Calculated properties

HgGeSb2 in R3m, (11-20) surface, 9.0 Å film by DFT (PBEsol) (remark: doubtful) => vacuum work function 4.45 eV
3R-NbSe2, free-standing 2D crystal, 2 ML by PBE+D3(BJ) (remark: doubtful: the result may have an error that comes from the set-up or the analysis) => vacuum work function 5.56 eV [expt.: NbSe2 (P63/mmc): work function = 5.9 eV]
L12 PtAu3 in Pm-3m, (111) surface plane, 9.3 Å thick by DFT (r2SCAN) => vacuum work function 5.39 eV
TiCoSi in Pnma, (100) surface plane, 6.1 Å thick by DFT (LDA) => vacuum work function 4.78 eV
CaGa in Cmcm, (100) surface plane, 5.9 Å thick by DFT (PBEsol) => vacuum work function 3.03 eV
Pt2GeSi in P2_1/c, (001) surface plane, 3.7 Å thick by r2SCAN+rVV10 => vacuum work function 5.12 eV
GeSSe in P3m1, sheet, 2 layers by DFT (LDA) (remark: doubtful) => vacuum work function 5.60 eV
Sc3Cd in P6_3/mmc, (0001) surface plane, 7.8 Å thick by WC => vacuum work function 3.78 eV
NiZnSn2 in P-3m1, (10-10) surface plane, 7.3 Å thick by DFT (PBE) => vacuum work function 4.22 eV
RuIr in R-3m, (11-20) surface plane, 6.7 Å thick by DFT (PBEsol) => vacuum work function 4.57 eV
1T-TiSe2, free-standing 2D crystal, 3 ML by rev-vdW-DF2 => vacuum work function 5.56 eV
hexagonal close-packed Rh, (11-20) surface plane, 6.8 Å thick by DFT (PBE) => vacuum work function 4.57 eV [expt.: Rh (Fm-3m): work function = 4.65 eV]
NiTe, (10-10)-cut slab, thickness: approx. 14 Å by DFT (LDA) => vacuum work function 4.75 eV
SrLaGe4 in P6/mmm, (11-20) surface plane, 8.7 Å thick by revPBE => vacuum work function 3.13 eV
ScSn3 in P6_3/mmc, (0001) surface plane, 5.6 Å thick by DFT (LDA) => vacuum work function 4.39 eV
hexagonal Pt2Si, (10-10) surface plane, 16.9 Å thick by vdW-DF2 => vacuum work function 5.14 eV [expt.: Pt2Si (I4/mmm): work function = 5.6 eV (approximate mid-value of reported values)]
rock-salt ZrC in Fm-3m, (001) surface, 9.4 Å film by DFT (PBE) => vacuum work function 3.93 eV [expt.: ZrC (Fm-3m): work function = 3.8 eV]
rhombohedral V2O3, (0001) surface plane, 4.8 Å thick by DFT (PBE) => vacuum work function 3.22 eV [expt.: V2O3 (R-3c): work function = 4.9 eV (photoemission spectroscopy)]
HfTaTe4 in P2/m, free-standing 2D crystal, 4 ML by rev-vdW-DF2 => vacuum work function 4.71 eV
PtCu4 in Immm, (001) surface, 13.0 Å film by DFT (PBEsol) => vacuum work function 4.44 eV
Sb2InP3 in P-6m2, (11-20) surface, 4.7 Å film by DFT (PBE) => vacuum work function 4.66 eV
Ta2PdS6 in C2/m, free-standing 2D crystal, 2 ML by rev-vdW-DF2 => vacuum work function 5.68 eV
ZnSnN2 in P-6m2, (11-20) surface plane, 7.4 Å thick by DFT (PBE) => vacuum work function 4.47 eV [expt.: ZnSnN2 (Pna21): work function = 4.04 eV (film, (001) face, UPS)]
Te-I, (10-11) surface plane, 16.0 Å thick by DFT (PBE) => vacuum work function 4.41 eV [expt.: Te (P3121): work function = 4.95 eV]